{"compound": "ScAuAg", "space_group": "I4mm, No. 107", "method": "MACE-MPA-0 (machine-learned potential)", "elastic constant C44 [GPa]": 55.12, "isotropic Poisson ratio (VRH)": 0.307}
{"compound": "B2 RhGa", "space_group": "Pm-3m", "measured": "volume 13.55 Å³/atom (diffraction)", "method": "LDA", "volume per atom [Å3/atom]": 13.2}
{"compound": "Ba₂CoCuN₂", "space_group": "Pmmm, No. 47", "system": "at the lattice parameters of Ca₂CoCuN₂", "method": "r2SCAN", "⟨dNN⟩ [Å]": 2.040, "mean distance d_avg of the 4 nearest atoms from the Ba site [Å]": 2.504}
{"compound": "orthorhombic IrSi", "method": "r2SCAN", "DOS within ~0.2 eV of EF [states/eV per atom]": 0.410}
{"compound": "LuCuO₂", "space_group": "R3̄m, No. 166", "system": "-0.8% [11̄00] uniaxial strain", "method": "MACE-MPA-0 (machine-learned potential)", "volume per atom [Å3/atom]": 14.6}
{"compound": "Ba3ZnAlSn2", "space_group": "Imm2", "method": "r²SCAN+D3(BJ)-ATM+SOC", "volume per atom [Å3/atom]": 35.1}
{"compound": "In2BiS", "space_group": "P4/mmm", "method": "PET-OMat-S (machine-learned potential)", "bulk modulus B0 [GPa]": 50}
{"compound": "La₄PTe₃", "space_group": "I4/mmm, No. 139", "method": "PBEsol", "calculated band gap Eg [eV]": 0.00}
{"compound": "BaSrPbF₆", "space_group": "Imm2, No. 44", "method": "HSE06", "unit-cell edge length a [Å]": 4.242, "lattice parameter b [Å]": 5.993, "c-axis lattice parameter [Å]": 12.68, "crystal density [g cm⁻³]": 5.627, "⟨dNN⟩ [Å]": 2.545, "shortest center-to-vertex distance in the Sr coordination polyhedron [Å]": 2.525}
{"compound": "TaCuAl", "space_group": "Imma, No. 74", "method": "HSE06", "volume per atom [Å3/atom]": 14.5}
{"compound": "KRuO₃", "space_group": "R3̄, No. 148", "method": "r2SCAN", "unit-cell edge length a [Å]": 5.373, "c-axis lattice parameter [Å]": 17.24, "crystal density [g cm⁻³]": 4.348, "⟨dNN⟩ [Å]": 2.087, "shortest center-to-vertex distance in the Ru coordination polyhedron [Å]": 1.944, "longest Ru bond length in the first coordination shell [Å]": 1.946}
{"compound": "CaIr2In9", "space_group": "P6/mmm", "method": "TM", "DOS within ~0.4 eV of EF [states/eV per atom]": 0.309}
{"compound": "FeCuGa2", "space_group": "P4/mmm", "method": "BEEF-vdW", "volume per atom [Å3/atom]": 13.3}
{"compound": "VPdCoNi", "space_group": "Pmmm, No. 47", "method": "HISS", "DOS within ~0.2 eV of EF [states/eV per atom]": 0.338, "average electron speed at the Fermi level [10⁵ m/s]": 4.255}
{"compound": "CrCo", "space_group": "Pnma, No. 62", "system": "under 10 GPa", "method": "SOGGA11", "DOS within ~0.2 eV of EF [states/eV per atom]": 1.274}
{"compound": "SnSiGeO₆", "space_group": "P1, No. 1", "system": "+2.4% (010) biaxial strain", "method": "r2SCAN", "longest Si bond length in the first coordination shell [Å]": 1.636, "lattice strain Δd/d0 of the (010) planes [%]": -2.369}